{"formula": "C16 Al₂Cu", "xc": "PET-MAD-S 1.6 (machine-learned potential)", "volume [Å³/atom]": 14.5, "experimental value": "volume = 14.96 Å³/atom (diffraction)"}